[DFT (PBEsol)] tetragonal SnCd3S4 (I-42m), constrained to the Cd3SnSe4 lattice: static εr = 14
[DFT (PBEsol)] cubic TaAu3Te4 (P-43m): static εr = 12
[DFT (PBEsol)] orthorhombic yttrium indium oxide (Pnma): static εr = 37; vs lab value: YInO3 (P63cm): static permittivity 10 (295 K, impedance spectroscopy)
[r2SCAN meta-GGA] tetragonal TiHfGe2O8 (I-4), P = 8 GPa: static εr = 22
[DFT (PBEsol)] PbZnSSe (P3m1) (remark: doubtful): static εr = 19
[DFT (PBEsol)] monoclinic Lu3YC2F4 (Cm) (remark: doubtful): static εr = 25
[r2SCAN meta-GGA] SrGaAlTe4 (P4/nbm): static εr = 11
[DFT (PBEsol)] monoclinic Au2RbCs3P2 (Pm) (remark: doubtful): static εr = 15
[r2SCAN meta-GGA] orthorhombic Sn3Zn2MgO6 (Fmm2): static εr = 10
[r2SCAN meta-GGA] orthorhombic Zn2Mg2STe3 (Pmm2), +2% [100] uniaxial strain: static εr = 10
[DFT (PBEsol)] triclinic GaAlZn3CdNa2S8 (P1): static εr = 8
[DFT (PBEsol)] Cu2CdI4 (P-42m) (remark: doubtful): static εr = 8
[DFT (PBEsol)] 2H-zinc selenide, +1% [11-20] uniaxial strain (remark: doubtful): static εr = 10; vs lab value: unstrained ZnSe (F-43m): static permittivity 9.1 (unclamped)
[DFT (PBEsol)] tetragonal potassium orthovanadate (I-42m), (001) biaxial strain, ε = +1%: static εr = 7
[DFT (PBEsol)] trigonal CdMg5Te6 (P31m): static εr = 8
[DFT (PBEsol)] rhombohedral Mg5SSeTe3 (R3m), uniaxially strained by +1.6% along [0001], zero transverse strain: static εr = 8
[r2SCAN+D3(BJ)] K2NaLiSSe (Pmm2), -0.5% biaxial strain in the (100) plane: static εr = 8
[r2SCAN meta-GGA] Mg2Cd2Te3S (Pm): static εr = 8
[r2SCAN+D3(BJ)] orthorhombic SnCaSe3 (Pnma) (remark: doubtful): static εr = 39
[DFT (PBEsol)] trigonal RhNaK2H6 (P-3m1): static εr = 6
[PBEsol+U+D3(BJ)-ATM] BeZn2Te3 (P3m1), at 1 GPa: static εr = 10
[r2SCAN meta-GGA] Li3PTeSe3 (Cm): static εr = 8
[DFT (PBEsol)] monoclinic tantalum pentoxide (C2/m), (100) biaxial strain, ε = -2%: static εr = 21; vs lab value: unstrained Ta2O5 (amorphous): static permittivity 25
[DFT (PBEsol)] CsRhSe2 (P-3m1) (remark: doubtful): static εr = 15
[r2SCAN+D3(BJ)-ATM] Rb3NaAuICl2 (Pm): static εr = 7
[r2SCAN meta-GGA] monoclinic Li2SrGeS2Se2 (C2), (001) biaxial strain, ε = -2%: static εr = 9
[r2SCAN meta-GGA] ilmenite CdSnO3 (R-3): static εr = 12
[r2SCAN meta-GGA] rhombohedral Mg2Be2Se3Te (R3m): static εr = 9
[DFT (PBEsol)] orthorhombic AgRb3I2 (Immm): static εr = 6
[r2SCAN meta-GGA] CsRbIBr (Imm2): static εr = 5
[r2SCAN meta-GGA] cubic PdRb2H6 (Fm-3m): static εr = 5
[r2SCAN meta-GGA] ZrGeO4 (I41/amd): static εr = 15